S2As2O9 (No. 14), at 1 GPa | HSE12 | theoretical smallest direct gap: 6.559 eV | hole mass (harmonic mean over directions): 1.888 m_e
RuPtNiAl (No. 216) | MACE-MPA-0 (machine-learned potential) | elastic constant C11: 194.5 GPa | elastic constant C12: 225.9 GPa | elastic constant C44: 83.51 GPa
ZrGeO4 (Cmmm) | PBEsol | hole mass (harmonic mean over directions): 1.691 m_e | shear modulus (Hill average): 107.0 GPa | Young's modulus (Hill average): 275.9 GPa | Poisson's ratio (Hill average): 0.289 | longitudinal speed of sound in a polycrystal: 7.978 km/s
PtCuO2 (No. 166) | r2SCAN | volume: 11.0 Å³/atom
HfSnPtS6 (No. 163) | revPBE0 | theoretical band gap: 2.99 eV
Ta2O5 (No. 12) | mBJ | theoretical smallest direct gap: 4.724 eV [experiment: Ta2O5 (Amm2): band gap 4.0 eV (powder, diffuse reflectance)]
C7H4Br2O (No. 11), +1.5% biaxial strain in the (010) plane | r2SCAN+D3(BJ) | hole mass (harmonic mean over directions): 1.336 m_e | energy relative to the unstrained cell: 0.482 meV/atom | mean in-plane stress, positive in tension: 0.415 GPa
Li2BaSiO4 (No. 121), -1% biaxial strain in the (100) plane | PBEsol | electron effective mass: 0.50 m_e